At the r2SCAN meta-GGA level, the (0 1 0) facet of Cd3ZnO4 [C2/m] (6.6 Å thick) shows a calculated bandgap energy of 0.17 eV. Experiment gives bulk Cd3ZnO4 (alloy, Fm-3m) an optical gap of 2.8 eV. According to DFT (PBEsol), an ultrathin sheet of Al3GaTe2SeS has a mixing energy relative to isostructural Al4Te2SeS and Ga4Te2SeS sheets of 11.59 meV atom⁻¹. At the DFT (PBE) level, the (11-20) facet of NiCoSi4 [R-3m] (3.8 Å thick) shows an E_vac − EF of 4.61 eV. According to DFT-LDA, Co2Pd [P-3m1] has a density of states within about 0.2 eV of the Fermi energy of 0.918 states/eV per atom, a mean Fermi speed of 3.566 10⁵ m/s, a spin polarization around the Fermi energy of -61.89 % and a highest spin magnetic moment among all atomic sites of 1.744 μ_B. According to DFT (PBEsol), Pb substituting for Ge (next to 4 Si) in SiGe [P-3m1] (1 in 16) has a substitution energy E_sub of 1.22 eV. At the DFT (PBEsol) level, a (100) film of Ga2O3 (about 12 Å thick, with In for the outermost Ga) shows an electron affinity (EA) of 4.64 eV. According to r2SCAN meta-GGA, neutral Al_In (site 2 of 3) in In3AlN4 [Pm] (32-atom host supercell, chemical potentials taken from the elemental phases) has a defect formation energy of -3.19 eV. At the r2SCAN meta-GGA level, a neutral Ti vacancy in TaTiCN [P4/mmm] (32-atom cell) shows a density of states within about 0.4 eV of the Fermi energy of 0.317 states/eV per atom. According to DFT (PBE), Hf_V in body-centered cubic V (1/32 substitution) has a substitution energy E_sub of 0.86 eV. According to DFT-LDA, the (1 1 0) facet of Fe2CoNi [P4/mmm] (8.1 Å thick) (remark: doubtful: the cells may differ in a second way, such as a distortion that only some of them made, so their differences needn't come from the stated change) has a density of states within about 0.2 eV of the Fermi energy of 0.988 states/eV per atom, a spin polarization around the Fermi energy of -53.47 % and a highest spin magnetic moment among all atomic sites of 2.737 μ_B. At the r²SCAN+rVV10 level, an ultrathin sheet of Ti2Cl3Br3 (remark: doubtful) shows an electron affinity (EA) of 5.16 eV. At the HSE06@PBE level, Rh2O3(II)-type In2O3 shows a calculated bandgap energy of 2.49 eV. Measurements on In2O3 (bixbyite, Ia-3) find a band gap of 2.75 eV (indirect). According to DFT (PBE), the (0 1 0) facet of Zr3CN2 [Immm] (9.2 Å thick) has a density of states within about 0.2 eV of the Fermi energy of 0.239 states/eV per atom. At the DFT-LDA level, fcc Y [Fm-3m] shows a density of states within about 0.4 eV of the Fermi energy of 1.711 states/eV per atom. According to DFT (PBEsol), neutral C_Ge in Si2CGe [P-4m2] (32-atom host supercell, chemical potentials taken from the elemental phases) (remark: doubtful: it includes the strain energy of another functional's geometry) has a defect formation energy of -0.21 eV. According to HSE06@PBE, LiBiAlTaO6 [P4mm] has a calculated bandgap energy of 3.69 eV. According to r2SCAN meta-GGA, the (001) surface of HfTiSi4 [C2/m] (6.4 Å film) has an E_vac − EF of 4.83 eV. At the DFT (PBEsol) level, CuNi2O4 [Fd-3m] (remark: doubtful: it includes the strain energy of another functional's geometry) shows a formation energy from the elements of -0.86 eV/atom. According to PBE+D3(BJ), TiS2 [P6_3/mmc] has a cell volume per atom of 18.3 A^3/atom. When TiS2 (C2/m) is measured, the volume is 39.12 Å³/atom (diffraction). According to r2SCAN meta-GGA, the (1 0 0) facet of In2GaAs2Sb [Imm2] (4.3 Å thick) has an average nearest-neighbor distance of 2.516 angstrom, a separation of the film's two opposite outermost atomic planes of 3.166 angstrom and a shortest interatomic distance d_min of 2.436 angstrom. According to PET-OMat-S (machine-learned potential), the (1 1 0) facet of MgLiBi [F-43m] (4.6 Å thick) (remark: doubtful: the cells may differ in a second way, such as a distortion that only some of them made, so their differences needn't come from the stated change) has a surface energy γ of 0.18 J m-2. According to PET-OMAD-S (machine-learned potential), GeHf2N4 [Pm] has a formation energy from the elements of -1.06 eV/atom. At the DFT (PBE) level, the (1 0 0) facet of In4GaBi5 [I-4m2] (4.8 Å thick) shows a surface energy γ of 0.22 J m-2. According to r²SCAN0, Ge_Al in alpha-CaAlF5 (1/4 substitution) has a calculated widest DOS gap near the Fermi level EF of 4.432 eV, a calculated ε(lowest unoccupied) − ε(highest occupied) of 2.711 eV, a total spin moment ms of the cell of 1 μ_B and a highest spin magnetic moment among all atomic sites of 0.438 μ_B. According to AM05, neutral Sb_S in Tl3SbS3 [R3m] (28-atom host supercell) (remark: doubtful) has a total spin moment ms of the cell of 0.320 μ_B and a highest spin magnetic moment among all atomic sites of 0.129 μ_B. At the r²SCAN+D3(BJ) level, a sheet of delta-GaSe [P63mc] (2 layers) shows an electron effective mass of 0.15 mₑ. According to HSE06@PBE, the (0 0 1) facet of LiF (10.0 Å thick) has an ionization energy of 9.44 eV. As measured, LiF (Fm-3m) has an ionisation energy of 12 eV (approximate value, top of F 2p valence band). At the SevenNet-l3i5 (machine-learned potential) level, neutral Zr_Hf (site 2 of 3) in Hf5ZrN6 [P-3m1] (36-atom host supercell, chemical potentials taken from the elemental phases) shows a defect formation energy of 0.10 eV. According to rSCAN, the (0 0 1) facet of WGeSi [Cmcm] (11.5 Å thick) has an E_vac − EF of 4.41 eV. According to PET-OMat-S (machine-learned potential), neutral Cl_Li (next to 1 Br and 5 Cl) in Li4Cl3Br [Cmmm] (32-atom host supercell, chemical potentials taken from the elemental phases) has a defect formation energy of 4.21 eV. According to r2SCAN meta-GGA, the (110) surface of TiMoNi4 [C2/m] (7.5 Å film) has an E_vac − EF of 4.56 eV. At the DFT (PBE) level, RuCuAl3 [I4mm] shows a unit-cell parameter a of 3.165 angstrom and a cell parameter along the c axis of 13.92 angstrom.